Calculated properties

We ran PBE+D3(BJ) on Hg substituting for In (next to 1 In and 3 Te) in In3GaTe2Se2 (P3m1) (1 in 12) and found that its lattice parameter a is 4.113 Å, its lattice constant c is 16.52 Å, its doped-site bond distance d_avg, averaged over the 4 nearest neighbours is 2.819 Å and its change in average atomic volume is -1.040 %.
When alpha-quartz BeF2 (0001) (8.7 Å film) is calculated with LDA, the ionisation energy is 10.00 eV.
We ran PBEsol on GeSi2C2Sn (11-20) (P3m1, trigonal) (7.0 Å film) and found that its ionisation energy is 4.43 eV.
When a sheet of MnFeCl4 (C2/m) (2 layers) is calculated with PBE, the E_vac − EF is 5.39 eV.
We ran PBEsol on L12 AgAu3 and found that its crystallographic density Dx is 17.21 g/cc, its average nearest-neighbor distance ⟨dNN⟩ is 2.878 Å, its lattice parameter a is 4.070 Å, its average distance from Ag to its 12 nearest neighbors is 2.878 Å and its average distance from Au to its 12 nearest neighbors is 2.878 Å.
We ran PBE+D3(BJ) on a neutral S vacancy (site 3 of 3) in ZrSnS3Se (P3m1, trigonal) (24-atom cell) and found that its mean outward NN displacement Δr around the defect is 0.013 Å and its maximum displacement of a host atom from its unrelaxed position is 0.698 Å.
We ran PBEsol on a neutral Y vacancy in YPtCu4 (F-43m, cubic) (24-atom cell) and found that its density of states within about 0.4 eV of the Fermi energy is 0.411 states/eV per atom.
We ran rSCAN on MoP (P3m1, trigonal) (under -0.8% of biaxial strain in the (0001) plane) and found that its density of states within about 0.4 eV of the Fermi energy is 0.368 states/eV per atom.
We ran PBE on C1b MnPtSb (110) (4.4 Å film) and found that its density of states within about 0.2 eV of the Fermi energy is 0.728 states/eV per atom, its spin polarization near the Fermi level is 46.43 % and its maximum site-projected spin moment is 3.985 Bohr magnetons.
When ScInAl2O6 (R3, rhombohedral) is calculated with PBEsol, the hole conductivity effective mass (directional harmonic mean) is 1.633 mₑ, the isotropic shear modulus μ (Hill approximation) is 97.06 GPa, the VRH Young's modulus is 251.3 GPa, the elastic constant C11 is 357.5 GPa, the elastic constant C12 is 159.2 GPa and the elastic constant C13 is 120.0 GPa.
When Cu2O (Pn-3m, cubic) is calculated with LDA, the mean atomic volume is 12.2 Å3/atom. When it is measured, the volume is 12.97 Å³/atom (diffraction).
We ran r2SCAN+rVV10 on a two-dimensional (2D) nanosheet of rhombohedral Sb2Se3 (2 layers) and found that its electron affinity is 4.88 eV. Experimentally, Sb2Se3 (Pnma) has an electron affinity of 4.15 eV.
We ran PBEsol on Bi3SbSe2Te4 (Cm, monoclinic) and found that its lowest zone-center optical phonon frequency (negative if imaginary) is 34.41 cm⁻¹.
When Cd-site Mn in CdMgS2 (P3m1, trigonal) (1 in 9) is calculated with AM05, the net spin magnetic moment per cell is 5 Bohr magnetons and the maximum site-projected spin moment is 4.506 Bohr magnetons.
When SnSi3 (P3m1, trigonal) is calculated with PBEsol, the mean atomic volume is 23.3 Å3/atom.
When BaSrF2Cl2 (110) (Imma, orthorhombic) (8.6 Å film) is calculated with revTPSS, the calculated band gap is 5.45 eV.
When a neutral W vacancy in WSSe (P-3m1, trigonal) (24-atom cell) is calculated with PBE+D3(BJ) (remark: doubtful: the moment doesn't fit the electron count, so bands are partly filled on this k-mesh), the net spin magnetic moment per cell is 1.125 Bohr magnetons and the maximum site-projected spin moment is 0.161 Bohr magnetons.
We ran PBEsol on WMoSi4 (C2/m) (remark: doubtful: it includes the strain energy of another functional's geometry) and found that its ΔHf is -0.52 eV atom⁻¹.
When rock-salt YSe (001) (17.1 Å film) is calculated with r2SCAN (remark: doubtful: it includes the strain energy of another functional's geometry), the γ_surf is 0.48 J/m².
We ran PW91 on Al3InP2As2 (Pm, monoclinic) (remark: doubtful: it includes the strain energy of another functional's geometry) and found that its ΔHf is -0.49 eV atom⁻¹.
When a neutral S vacancy (next to 3 Mo) in TaMoS4 (P-6m2, hexagonal) (24-atom cell) is calculated with PBE+D3(BJ), the mean outward NN displacement Δr around the defect is -0.018 Å and the maximum displacement of a host atom from its unrelaxed position is 0.058 Å.
When a two-dimensional (2D) nanosheet of Hf2TiS6 (C2/m, monoclinic) (2 layers) is calculated with rev-vdW-DF2, the electron affinity is 5.79 eV.
We ran PW91 on Pd3Sb2Se2 (C2/m) (remark: doubtful: it includes the strain energy of another functional's geometry) and found that its ΔHf is -0.34 eV atom⁻¹.
We ran r2SCAN+D3(BJ)-ATM+SOC on P substituting for S in 2H-MoS2 (P63/mmc) (under +0.75% of biaxial strain in the (0001) plane, 1 in 16) and found that its calculated largest Eg near the Fermi energy is 0.539 eV and its calculated highest occupied to lowest unoccupied eigenvalue gap is 0.000 eV.
When MnCoPdNi (Pmm2, orthorhombic) is calculated with PBEsol, the net magnetic moment μ is 1.55 μB/atom.
We ran PBE on PbSiGe2 (Pmn2_1, orthorhombic) and found that its density of states within about 0.2 eV of the Fermi energy is 0.102 states/eV per atom.
We ran PET-OMAD-S (machine-learned potential) on NbIrSi (001) (Pnma, orthorhombic) (10.9 Å film) and found that its γ_surf is 2.88 J/m².
When a neutral Sn-on-Si antisite in SnGe4Si (P3m1) (54-atom cell) is calculated with PBE, the mean outward NN displacement Δr around the defect is 0.178 Å and the maximum displacement of a host atom from its unrelaxed position is 0.219 Å.
We ran PBE on neutral interstitial Sb in In3GaSb4 (P-43m, cubic) (32-atom cell) and found that its maximum displacement of a host atom from its unrelaxed position is 1.036 Å.
We ran PET-MAD-S 1.6 (machine-learned potential) on the (010) surface of SnGeSTe (Cm) (6.3 Å film) and found that its γ_surf is 0.36 J/m².
We ran PBE+D3(BJ) on a two-dimensional (2D) nanosheet of ZnI2O6 (P3, trigonal) (2 layers) (remark: doubtful) and found that its electron affinity is 2.14 eV.
When RuPd2Bi3 (R-3c, rhombohedral) is calculated with PET-OMat-S (machine-learned potential), the ΔHf is -0.06 eV atom⁻¹.